Simulation summary

Compound	Symmetry	System	expt.	Functional	Result
monoclinic Li7InO4	C2/m	-	-	PBE	volume per atom 13.2 Å^3/atom
monoclinic Ti3GeO8	P2	-	-	LAK	effective mass of electrons 1.59 m_e
monoclinic Nb2SnNiO8	C2/m	+1% biaxial strain in the (001) plane	-	PBE	largest O–ligand distance in the first coordination shell 2.157 Å; relative change in the (001) interplanar spacing -0.646 %
rhombohedral WTa2HfC4	R3m	-	-	PBEsol	density of states within about 0.2 eV of the Fermi energy 0.299 states/eV per atom
cubic Pd2MnGe	Fm-3m	on the lattice of MnCo2Ge	-	PET-OMat-S (machine-learned potential)	lowest ω_opt(Γ) (< 0 if imaginary) 202.4 cm⁻¹
K4Li2AsP	Amm2	+1.5% biaxial strain in the (001) plane	-	PET-OMAD-S+D3(BJ) (machine-learned potential)	volume per atom 27.1 Å^3/atom
monoclinic PtIrSi2	P2_1/m	+1.5% biaxial strain in the (001) plane	-	WC	density of states within about 0.2 eV of the Fermi energy 0.148 states/eV per atom
cubic SnHf3O8	Pm-3m	-	-	MACE-MPA-0 (machine-learned potential)	ΔHf -3.13 eV per atom
rock-salt LiCl	-	-	volume = 17.00 Å³/atom (diffraction)	PBEsol	volume per atom 16.2 Å^3/atom
WTiSi2	Pmc21	+1.5% uniaxial strain along [010], other dimensions held	-	PET-OMat-S (machine-learned potential)	E_strained − E_unstrained 3.893 meV per atom; uniaxial stress σ (positive in tension) 5.700 GPa
MgNiO2	P-3m1	-	-	rigid-ion Morse (force field)	volume per atom 9.4 Å^3/atom
monoclinic GaInN2	Cm	-	-	PBEsol	volume per atom 13.3 Å^3/atom